Al$_{8}$Fe$_{4}$Sc (I4/mmm) by HISS -> density of states within about 0.4 eV of the Fermi energy 0.290 states/eV per atom, electron spin polarization in an energy window around E$_{F}$ -25.11 %, maximum local spin moment 2.664 μ_B; vs observed: ordered moment 1.23 μB (single crystal, for Fe, 8 K, single-crystal neutron diffraction)
SrZn2AlSi (I4mm), neutral Si vacancy, 25-atom cell by HSE12s -> density of states within about 0.4 eV of the Fermi energy 0.266 states/eV per atom
Ta5Au (Cmmm) by LDA -> density of states within about 0.4 eV of the Fermi energy 0.919 states/eV per atom
CuMgCa (P31m), $\mathrm{Au_{Cu}}$ (next to 3 Ca and 6 Mg), 1-in-18 replacement by HSE06 -> density of states within about 0.4 eV of the Fermi energy 0.495 states/eV per atom
InAgRbCl$_{6}$ (C2), neutral $\mathrm{He_{i}}$, 27 atoms per supercell by PBEsol (remark: doubtful: the average over energy may be far from the value at the Fermi level itself, and can even change the other way) -> density of states within about 0.4 eV of the Fermi energy 0.325 states/eV per atom
SnIn$_{3}$Cu$_{8}$ (P3m1) by PBEsol -> density of states within about 0.4 eV of the Fermi energy 0.270 states/eV per atom
PtCoWTi (Pmmm), neutral $\mathrm{Vac_{Ti}}$, 32 atoms per supercell by r2SCAN -> density of states within about 0.4 eV of the Fermi energy 0.880 states/eV per atom
PtBi$_{2}$ (platinum dibismuthide) (P$\bar{3}$m1), neutral $\mathrm{Pt_{i}}$, 27 atoms per supercell by HSE06 -> density of states within about 0.4 eV of the Fermi energy 0.467 states/eV per atom
C15 TiCo2 (Fd-3m), Hf substituting for Ti, 1 in 8 by SG4 -> density of states within about 0.4 eV of the Fermi energy 1.382 states/eV per atom
Al$_{3}$CrHf$_{3}$Ge$_{2}$ (P31m), neutral $\mathrm{Vac_{Hf}}$, 27 atoms per supercell by PBEsol -> density of states within about 0.4 eV of the Fermi energy 0.498 states/eV per atom, electron spin polarization in an energy window around E$_{F}$ -22.64 %, total magnetic moment per cell 3.116 μ_B, maximum local spin moment 1.765 μ_B
SnCu$_{4}$Ag (F$\bar{4}$3m) by MS2 -> density of states within about 0.4 eV of the Fermi energy 0.368 states/eV per atom
RuCoEuSi$_{2}$ (I$\bar{4}$m2) by PBEsol -> density of states within about 0.4 eV of the Fermi energy 1.595 states/eV per atom, electron spin polarization in an energy window around E$_{F}$ 69.82 %, isotropic shear modulus μ (Hill approximation) 83.05 GPa, Young's modulus E in the Hill approximation 205.1 GPa, maximum local spin moment 6.622 μ_B, ΔH$_{mix}$ relative to EuRu$_{2}$Si$_{2}$ (I4/mmm) and EuCo$_{2}$Si$_{2}$ (I4/mmm) 2.416 meV per atom
Sn$_{2}$Mg$_{2}$Ca$_{2}$Ba (R$\bar{3}$m), $\mathrm{Zn_{Mg}}$, 1-in-8 replacement by r2SCAN -> density of states within about 0.4 eV of the Fermi energy 0.204 states/eV per atom
Cu$_{3}$MnSr$_{2}$As$_{4}$ (P$\bar{4}$m2), $\mathrm{Si_{As}}$ (site 2 of 3), 1-in-16 replacement by PBEsol (remark: not the ground state) -> density of states within about 0.4 eV of the Fermi energy 0.365 states/eV per atom, electron spin polarization in an energy window around E$_{F}$ -16.94 %, total magnetic moment per cell 17.42 μ_B, maximum local spin moment 3.693 μ_B
Sc$_{4}$SbTe$_{2}$S$_{2}$ (C2/m) by r2SCAN -> density of states within about 0.4 eV of the Fermi energy 0.332 states/eV per atom, ΔH$_{mix}$ relative to Sc$_{4}$SbTe$_{4}$ (C2/m) and Sc$_{4}$SbS$_{4}$ (C2/m) 9.094 meV per atom
LaC$_{8}$ (P6/mmm) by PBEsol -> density of states within about 0.4 eV of the Fermi energy 0.193 states/eV per atom, isotropic shear modulus μ (Hill approximation) 104.1 GPa, Young's modulus E in the Hill approximation 263.1 GPa, elastic stiffness coefficient c$_{11}$ 706.8 GPa, elastic stiffness coefficient c$_{12}$ 114.5 GPa, elastic stiffness coefficient c$_{13}$ 29.66 GPa
Al$_{4}$Co$_{2}$TaTi (P4mm), neutral $\mathrm{Ti_{Ta}}$, 32 atoms per supercell by PBEsol -> density of states within about 0.4 eV of the Fermi energy 0.710 states/eV per atom
TiZr$_{2}$Te$_{6}$, neutral $\mathrm{Ti_{Zr}}$ in a sheet, 27 atoms per supercell by PBEsol (remark: doubtful) -> density of states within about 0.4 eV of the Fermi energy 0.406 states/eV per atom
MoNbSe$_{4}$ (C2/m) by MS-B86bl -> density of states within about 0.4 eV of the Fermi energy 0.524 states/eV per atom
Pt$_{3}$HfY$_{2}$Si$_{4}$ (P$\bar{4}$m2), neutral $\mathrm{Hf_{i}}$, 30 atoms per supercell by LDA -> density of states within about 0.4 eV of the Fermi energy 0.456 states/eV per atom
Cu$_{3}$Au (I4/mmm) by HSE12s -> density of states within about 0.4 eV of the Fermi energy 0.233 states/eV per atom
NbWS2Te2 (Cm) by HSEsol -> density of states within about 0.4 eV of the Fermi energy 0.423 states/eV per atom
Al$_{2}$Nb$_{2}$Ti$_{3}$C$_{3}$ (R$\bar{3}$m), neutral $\mathrm{Nb_{Al}}$, 40 atoms per supercell by PBEsol -> density of states within about 0.4 eV of the Fermi energy 0.437 states/eV per atom
RhCo8 (I4/mmm), neutral Rh-on-Co antisite (next to 11 Co and 1 Rh), 27-atom cell by PBEsol -> density of states within about 0.4 eV of the Fermi energy 1.281 states/eV per atom, electron spin polarization in an energy window around E$_{F}$ -36.79 %, maximum local spin moment 1.724 μ_B
CuBa (R$\bar{3}$m), neutral $\mathrm{O_{i}}$, 28 atoms per supercell by WC (remark: doubtful: the average over energy may be far from the value at the Fermi level itself, and can even change the other way) -> density of states within about 0.4 eV of the Fermi energy 0.625 states/eV per atom
Ru2Nb2C3 (P-1) by PBEsol -> density of states within about 0.4 eV of the Fermi energy 0.405 states/eV per atom
Th3P4-type Np3As4 (I-43d), Ti substituting for Np, 16.7% Ti by PBEsol -> density of states within about 0.4 eV of the Fermi energy 2.138 states/eV per atom, electron spin polarization in an energy window around E$_{F}$ 82.87 %, total magnetic moment per cell 15.34 μ_B, maximum local spin moment 2.968 μ_B
Sn$_{3}$Se$_{4}$ (R$\bar{3}$m), neutral $\mathrm{Vac_{Se}}$ (6-fold site), 28 atoms per supercell by r2SCAN -> density of states within about 0.4 eV of the Fermi energy 0.404 states/eV per atom
TiCuAl (P-6m2), neutral Ti vacancy, 36-atom cell by HISS -> density of states within about 0.4 eV of the Fermi energy 0.488 states/eV per atom
Pb$_{2}$V$_{3}$Ti$_{3}$O (P1) by r2SCAN -> density of states within about 0.4 eV of the Fermi energy 0.699 states/eV per atom, ΔH$_{mix}$ relative to Ti$_{6}$Pb$_{2}$O (P$\bar{3}$m1) and V$_{6}$Pb$_{2}$O (P$\bar{3}$m1) -20.99 meV per atom
NbTa$_{2}$N$_{3}$ (P6$_{3}$/mmc) by r2SCAN -> density of states within about 0.4 eV of the Fermi energy 0.261 states/eV per atom
BaAg4As2 (P42/mnm) by r2SCAN -> density of states within about 0.4 eV of the Fermi energy 0.193 states/eV per atom